Simulation summary

At the GGA-PBEsol level, rhombohedral MoW$_{3}$ (space group R$\bar{3}$m, #166) shows an a-axis length of 8.911 Å, a unit-cell parameter c of 2.729 Å, a ρ$_{calc}$ of 17.19 g/cm3 and an average nearest-neighbor distance ⟨d$_{NN}$⟩ of 2.728 Å.
According to CHGNet 0.3.0 (machine-learned potential), L12 Pt3Zn (space group Pm-3m) has a V/N of 15.2 Å^3/atom. When it is measured, the volume is 14.75 Å³/atom (diffraction).
According to PET-OMat-S (machine-learned potential), HfZrN2 (space group P4/mmm) (P4/mmm order with 22% unlike pairs) has an E$_{form}$ of -1.81 eV atom⁻¹.
According to GGA-PBE, FeAu2Ni (space group P4/mmm) has a ρ$_{calc}$ of 14.32 g/cm3, an average nearest-neighbor distance ⟨d$_{NN}$⟩ of 2.708 Å, an a-axis length of 2.829 Å, a unit-cell parameter c of 7.372 Å and an average of the 12 shortest interatomic distances from the Au site of 2.756 Å.
At the PET-MAD-S 1.6 (machine-learned potential) level, tetragonal LiNaB$_{2}$O$_{4}$ (space group I$\bar{4}$, #82) (6 GPa) shows a V/N of 7.6 Å^3/atom.
At the PET-OMat-S+D3(BJ) (machine-learned potential) level, hexagonal WSeTe (space group P6$_{3}$mc, #186) shows a V/N of 22.1 Å^3/atom.
According to GGA-PBEsol, rhombohedral Al$_{2}$Zn$_{3}$S$_{6}$ (space group R3, #146) has a computed minimum direct band gap of 2.600 eV.
According to DFT-LDA, NbMoW2S4Se4 (space group P-6m2) has a V/N of 18.5 Å^3/atom.
At the vdW-DF-cx level, monoclinic Pd$_{2}$SiGe (space group P2$_{1}$, #4) shows a density of states N(E) averaged over approximately E$_{F}$ ± 0.2 eV of 0.307 states/eV per atom.
At the PBE+U level, orthorhombic MnLiRbO$_{3}$ (space group Cmcm, #63) shows a magnetization M of 0.00 μB per atom.
At the LAK level, InAlAsSb (space group R3m) (on the lattice of InGaAsSb) shows a computed minimum direct band gap of 0.534 eV.
According to r²SCAN, tetragonal SnZrSr$_{2}$O$_{6}$ (space group I4/m, #87) has a ρ$_{calc}$ of 5.855 g/cm3, an average nearest-neighbor distance ⟨d$_{NN}$⟩ of 2.174 Å, an a-axis length of 5.742 Å, a unit-cell parameter c of 8.277 Å and a shortest Sn–X distance (X any atom) of 2.058 Å.
According to optB88-vdW, rhombohedral zirconium monofluoride (space group R$\bar{3}$m, #166) (remark: doubtful) has a density of states N(E) averaged over approximately E$_{F}$ ± 0.2 eV of 0.200 states/eV per atom.
According to r²SCAN, tetragonal ZnSbBiS (space group P4/nmm, #129) (3 GPa) has a density of states N(E) averaged over approximately E$_{F}$ ± 0.2 eV of 0.148 states/eV per atom.
At the r²SCAN+rVV10 level, hexagonal ReTi$_{3}$S$_{8}$ (space group P$\bar{6}$m2, #187) shows a magnetization M of 0.03 μB per atom.
According to GGA-PBEsol, a 2D form of Pd$_{5}$CoBr$_{2}$ has a magnetization M of 0.53 μB per atom.
At the PBE+D3(BJ) level, rhombohedral GaInSeTe (space group R3m, #160) ((0001) biaxial strain, ε = -1.5%) (remark: without LO-TO splitting) shows a highest-frequency Γ mode without LO–TO splitting of 256 cm^-1.
At the vdW-DF-C09 level, trigonal ZnMgO$_{2}$ (space group P3m1, #156) ((0001) biaxial strain, ε = +3%) (remark: doubtful: it relaxed to a cell whose proportions differ from the given one's by over 8%) shows a strain-induced change in total energy of -3.349 meV atom⁻¹ and a ⟨σ$_{∥}$⟩ (tension positive) of -8.373 GPa.
At the Buckingham (force field) level, hexagonal titanium dioxide (space group P6$_{4}$22, #181) ((0001) biaxial strain, ε = -1%) shows a strain-induced change in total energy of 0.490 meV atom⁻¹ and a ⟨σ$_{∥}$⟩ (tension positive) of -0.366 GPa.
According to DFT-LDA, a 2D form of BiSbSe$_{2}$Te (+0.75% equibiaxial in-plane strain) has a valence band maximum below the vacuum level of 5.81 eV.
At the rSCAN level, hexagonal manganese telluride (space group P6$_{3}$/mmc, #194) (shear strain of +3.38% between the [0001] and [11$\bar{2}$0] directions) shows a maximum local spin moment of 4.117 μ_B. Experiment gives unstrained MnTe (NiAs type, P63/mmc) an ordered moment of 5 μB (for Mn).
According to GW (G₀W₀@PBE), orthorhombic silver nitrite (space group Imm2, #44) (ε_[100] = +2.4%, uniaxial) has a computed bandgap energy of 3.14 eV.
According to SevenNet-0+D3(BJ) (machine-learned potential), monoclinic ZnMg$_{2}$Cl$_{6}$ (space group C2/m, #12) ((100) biaxial strain, ε = +1%) has a V/N of 22.4 Å^3/atom.
According to GGA-PBEsol, CsCl-type silver bromide (space group Pm$\bar{3}$m, #221) has a ρ$_{calc}$ of 7.302 g/cm3, an average nearest-neighbor distance ⟨d$_{NN}$⟩ of 3.027 Å, an a-axis length of 3.495 Å and an average of the 8 shortest interatomic distances from the Ag site of 3.027 Å. Measurements on AgBr (Fm-3m) find a density of 6.47 g/cm³ (single crystal, 293 K).
At the r²SCAN level, orthorhombic VCdRbF$_{6}$ (space group Imma, #74) shows a magnetization M of 0.00 μB per atom.
According to PBE+D3, 6H-silicon carbide has a V/N of 10.5 Å^3/atom. When it is measured, the volume is 10.36 Å³/atom (6-layer polytype, diffraction).
At the GGA-PBEsol level, O3-lithium cobalt oxide (ε_[0001] = +3%, uniaxial) (remark: doubtful) shows an orientationally averaged electronic relative permittivity ε$_{r}$,∞ of 8.667 and a mean long-wavelength refractive index of 2.944.
At the GGA-PBEsol level, orthorhombic TiHfCuSb$_{3}$ (space group Pmm2, #25) shows a computed bandgap energy of 0.00 eV.
At the GGA-PBEsol level, orthorhombic GaInScN$_{3}$ (space group Imm2, #44) ((001) biaxial strain, ε = +2.4%) shows a largest Ga–ligand distance in the first coordination shell of 2.003 Å and an out-of-plane strain normal to (001) of -3.368 %.
According to rSCAN, monoclinic MoPAs (space group Cm, #8) (ε_[100] = +2.4%, uniaxial) has a density of states N(E) averaged over approximately E$_{F}$ ± 0.2 eV of 0.283 states/eV per atom.
According to DFT-LDA, Ti2AgIn (space group P4mm) has an a-axis length of 3.283 Å, a unit-cell parameter c of 6.321 Å, a ρ$_{calc}$ of 7.760 g/cm3, an average nearest-neighbor distance ⟨d$_{NN}$⟩ of 2.776 Å, a smallest first-neighbour distance of titanium of 2.722 Å and a largest Ti–ligand distance in the first coordination shell of 3.317 Å.
At the GGA-PBEsol level, cubic Pt$_{2}$CoFe (space group Fm$\bar{3}$m, #225) (remark: not the ground state) shows a softest optical mode frequency at q = 0 (negative if unstable) of 89.09 cm^-1.